First-principles data

Crystal  Space group  Case  Functional  Result  lab value
Ge2STe  Pmc21  sheet, 1 layer  HISS  calculated Eg (direct) 1.636 eV; reciprocal of the direction-averaged inverse hole effective mass 0.825 m_e  -
monoclinic Rb5Cl4I  C2/m  (100)-oriented surface, 6.8 Å thick film  HSE12s  calculated Eg (direct) 4.212 eV  -
orthorhombic AgSbS  Pnma  -  r2SCAN+D3(BJ)-ATM  calculated Eg (direct) 0.336 eV  -
trigonal SnAlBaH  P3m1  (11-20)-oriented surface, 11.4 Å thick film  HISS  calculated Eg (direct) 1.089 eV  -
chalcopyrite CuBSe2  -  (110)-oriented surface, 5.6 Å thick film  HISS  calculated Eg (direct) 2.322 eV  -
orthorhombic BaH2TeO2F4  Pmn21  (100)-oriented surface, 16.4 Å thick film  HSE06  calculated Eg (direct) 6.427 eV  bulk BaH2TeO2F4 (Pmn21): optical gap 5.9 eV
pyrite PdN2  Pa-3  (001)-oriented surface, 9.7 Å thick film  HSE06  calculated Eg (direct) 0.158 eV  -
monoclinic AuSbTe  C2/c  -  r2SCAN  calculated Eg (direct) 0.623 eV  -